* VCr2C2 [Cmcm]: DFT (r2SCAN) volume 9.5 Å^3/atom [expt.: volume 9.27 Å³/atom (diffraction)]
* rhombohedral SnZrO3 [No. 167]: DFT (r2SCAN) volume 13.9 Å^3/atom
* chalcopyrite magnesium silicon phosphide [No. 122]: DFT (r2SCAN) volume 20.9 Å^3/atom [expt.: volume 20.65 Å³/atom (diffraction)]
* MgTa2O3N2 [Cmcm]: DFT (r2SCAN) volume 12.5 Å^3/atom